Computed values

- gallium monotelluride, 2D sheet, +1% in-plane uniaxial strain perpendicular to the shortest lattice vector: DFT-PBEsol min. optical phonon freq. at Γ (imag. as negative) 42.88 cm-1
- cadmium zinc oxide (CdZnO2) in P-4m2, No. 115, +2.4% equibiaxial strain in (001): DFT-PBEsol min. optical phonon freq. at Γ (imag. as negative) 99.96 cm-1
- TiPt3S6Se2 in P3m1, No. 156, +1.2% equibiaxial strain in (0001): PBE+D3(BJ) unit cell dimension a 3.623 Å, unit-cell edge length c 19.67 Å, ρ_calc 7.303 g/cc, mean distance to the closest neighbouring atom 2.437 Å, shortest Se–neighbor distance in the first coordination shell 2.479 Å, longest Se–neighbour distance in the first coordination sphere 2.485 Å
- Li6F5Br in P2/m, No. 10, pressure: 6 GPa: DFT-PBE calculated smallest direct gap 3.802 eV
- WMoS2Se2 in P-6m2, No. 187: DFT (LDA) hole effective mass (harmonic mean over directions) 0.784 mₑ
- scandium chromium hydride (ScCrH2) in Pmmm, No. 47, +2% uniaxial strain parallel to [001]: DFT-PBEsol min. optical phonon freq. at Γ (imag. as negative) 165.2 cm-1
- LaPd2Ge2 in I4/mmm: SevenNet-0 (machine-learned potential) atomic volume 19.9 Å³ per atom
- GeSi2 in Cm, No. 8, -0.8% uniaxial strain parallel to [010]: DFT-PBE atomic volume 23.1 Å³ per atom
- CaCoSi2O6 in C2/c, +1% uniaxial strain along [010]: rigid-ion Morse (force field) strain energy per atom 0.447 meV/atom, uniaxial stress (tension positive) 1.263 GPa
- Li3PS4 in I-42m, -1% uniaxial strain along [110]: DFT-PBEsol (remark: without LO-TO splitting) highest Γ-point phonon frequency 531 cm-1
- Ti3CrCN3 in Cm, No. 8, -2% uniaxial strain parallel to [001]: DFT (r2SCAN) net spin moment 0.21 Bohr magnetons per atom
- Ti-Co-Al compound Ti6Co3Al7 in Pmm2, No. 25: PET-OMat-S (machine-learned potential) atomic volume 14.7 Å³ per atom
- Mg3Zn5O8 in P3m1, P3m1 order with 25% unlike pairs: DFT (r2SCAN) (remark: doubtful: it includes the strain energy of another functional's geometry) E_f -2.14 eV per atom
- Sr2ScS3F in I4mm, No. 107, pressure: 4.5 GPa: DFT-PBE hole effective mass (harmonic mean over directions) 0.508 mₑ
- strontium titanium niobium oxide (Sr2TiNbO6) in P4/mmm, No. 123: DFT-PBEsol atomic volume 12.4 Å³ per atom
- GaAl3P2As2 in Pm, No. 6, +2.4% uniaxial strain parallel to [001]: GLLB-SC hole effective mass (harmonic mean over directions) 0.300 mₑ
- Ta2Mo2SSe7 in P3m1, No. 156: rev-vdW-DF2 (remark: doubtful) unit-cell edge length c 25.73 Å
- C in Fd-3m: DFT (LDA) compression modulus 463 GPa; vs measured: bulk modulus 443 GPa (diamond, 298 K)
- zinc-blende GeC in F-43m: DFT-PBE atomic volume 12.2 Å³ per atom
- ScSbSe2Te, 2D sheet, both in-plane lattice constants changed by +2%: DFT-PBE (remark: without LO-TO splitting) highest Γ-point phonon frequency 237 cm-1
- Hf3Co3GeSi2 in P-62m, No. 189: DFT-PBEsol calculated bandgap energy 0.00 eV
- zinc-blende GaAs in F-43m, +3% biaxial strain in the (001) plane: GFN1-xTB (tight binding) (remark: without LO-TO splitting) highest Γ-point phonon frequency 203 cm-1; vs measured: unstrained GaAs (F-43m): highest zone-centre phonon 269 cm⁻¹ (far-infrared ellipsometry)
- gallium aluminum antimonide (GaAl6Sb7) in R3m, No. 160: PBE+D3 (remark: doubtful: it includes the strain energy of another functional's geometry) E_f -0.16 eV per atom
- mercury zinc telluride (Hg4ZnTe5) in I-4m2, No. 119, +2.25% equibiaxial strain in (110): DFT (LDA) strain energy per atom 4.288 meV/atom, mean in-plane stress σ_∥ (positive = tensile) 0.964 GPa
- CuPt-type InGaP2, +1.5% uniaxial strain parallel to [0001]: revPBE+D3(BJ) atomic volume 23.1 Å³ per atom
- niobium molybdenum sulfide (NbMoS4) in P-3m1, No. 164, +1.6% equibiaxial strain in (0001): GFN1-xTB (tight binding) (remark: doubtful: it relaxed to a cell whose proportions differ from the given one's by over 8%) D(E) averaged from about 0.4 eV below to about 0.4 eV above E_F 0.470 states/eV per atom, strain energy per atom 4.666 meV/atom, mean in-plane stress σ_∥ (positive = tensile) 2.522 GPa
- wurtzite indium monoarsenide, +1% equibiaxial strain in (11-20): DFT (LDA) calculated bandgap energy 0.00 eV; vs measured: InAs (wurtzite, P63mc): band gap 0.48 eV (nanostructure, 10 K, polarized photocurrent spectroscopy)
- Si3Sb4 in I-43d, No. 220: PET-OMat-S (machine-learned potential) E_f 0.32 eV per atom
- sodium strontium tin oxide (Na2SrSnO4) in P-6m2, No. 187, -0.8% uniaxial strain parallel to [0001]: PET-MAD-S 1.6+D3(BJ) (machine-learned potential) strain energy per atom 0.500 meV/atom, uniaxial stress (tension positive) -1.353 GPa
- Be5Fe2Al4 in C2/m: DFT-PBE atomic volume 11.3 Å³ per atom
- FePS3 in C2/m: LDA+U (remark: not the ground state) largest on-site spin moment 3.429 Bohr magnetons; vs measured: ordered moment 4.52 μB (monoclinic layered, single crystal, for Fe, 2 K, single-crystal neutron diffraction)
- Cu4InGa3O8 in C2/m, -0.8% biaxial strain in the (001) plane: DFT (LDA) calculated bandgap energy 0.95 eV